Calculated properties

We ran r2SCAN0 on Pb2MnO4 [P-421c] (on the r2SCAN+U structure) and found that its calculated band gap is 3.4 eV. We ran optB86b-vdW on argyrodite-type Ag7AsS6 and found that its energy of formation is -0.1 eV/atom. In the lab, it shows a formation enthalpy of -201.9 kJ/mol (powder, 298 K, EMF with solid electrolyte). We ran PBE0 on AlB2-type magnesium diboride [P6/mmm] and found that its Debye temperature is 1067 K. Measurements on MgB2 (P6/mmm) find a Debye temperature of 900 K (calorimetric, specific heat). When brucite MDH [P-3m1] is calculated with PBE0, the highest phonon at Γ with LO-TO splitting is 3920 cm⁻¹. We ran vdW-DF2 on cubic tricobalt tetraoxide [Fd-3m] and found that its energy of formation is -1.4 eV/atom. When it is measured, the formation enthalpy is -216.3 kcal/mol, or -1.34 eV/atom (spinel, 298 K). We ran LDA on spinel-type zinc potassium cyanide and found that its isotropic shear modulus is 4.16 GPa, its isotropic Young's modulus is 11.8 GPa, its isotropic Poisson's ratio is 0.416, its elastic constant C11 is 31.7 GPa, its elastic constant C12 is 19.1 GPa and its elastic constant C13 is 19.1 GPa. We ran B3LYP on hexagonal europium indium arsenide (EuIn2As2) [P63/mmc] and found that its lattice constant a is 4.320 Å and its lattice constant c is 18.308 Å. Experimentally, it has a = 4.207, c = 17.849 Å (hexagonal, single crystal, 150 K, single-crystal X-ray diffraction). When aluminium is calculated with revPBE, the isotropic shear modulus is 29.3 GPa, the isotropic Young's modulus is 78.1 GPa, the isotropic Poisson's ratio is 0.330, the elastic constant C11 is 110 GPa, the elastic constant C12 is 59.8 GPa and the elastic constant C13 is 59.8 GPa. Measurements on it find a shear modulus of 26 GPa (bulk), a Young's modulus of 68.9 GPa (fcc, 298 K), a Poisson's ratio of 0.33 (cast), a C11 of 108.2 GPa (single crystal, 293 K, isothermal) and a C12 of 62 GPa (fcc). We ran r2SCAN+rVV10 on perovskite holmium orthocobaltite and found that its lattice constant a is 5.399 Å, its lattice constant b is 7.300 Å and its lattice constant c is 5.071 Å. Experimentally, it has a = 5.416, b = 7.375, c = 5.144 Å (diffraction, on the paper's own axes). When cubic Cd4As2Br3 [Pa-3] (geometry optimized at the r²SCAN+rVV10 level) is calculated with PBE0, the calculated band gap is 2.5 eV. When stibnite antimony(III) sulfide [Pnma] is calculated with MACE-MPA-0 (a learned potential that was trained on PBE), at its own relaxed structure and not DFT's, the volume is 27 Å³/atom. As measured, it has a volume of 24.25 Å³/atom (173 K, diffraction). When tetragonal pentaniobium trisilicide [I4/mcm] is calculated with revPBE+D3, the energy of formation is -0.8 eV/atom. In experiments on it, the formation enthalpy is -486 kJ/mol, or -0.629 eV/atom (298 K).